{"formula": "tetragonal lead tin tetrafluoride", "case": "(001) surface plane", "xc": "r2SCAN+rVV10", "remark": "the crystal distorts in a learned potential", "electron affinity (semilocal DFT) [eV]": 2.32, "E_vac − E_VBM (semilocal DFT) [eV]": 6.06}
{"formula": "triclinic Ca11Si9As16", "sg": "P1", "xc": "hybrid DFT (HSE06)", "computed band-gap energy [eV]": 1.18}
{"formula": "tetragonal Ag16Ga8AlB7Se32", "sg": "I-4", "case": "(101) surface plane", "xc": "DFT (r2SCAN)", "γ_surf [J/m²]": 0.38}
{"formula": "orthorhombic dibarium diphosphate", "xc": "r2SCAN+rVV10", "cell volume per atom [Å^3/atom]": 16.2, "experiment": "volume 16.36 Å³/atom (296 K, diffraction)"}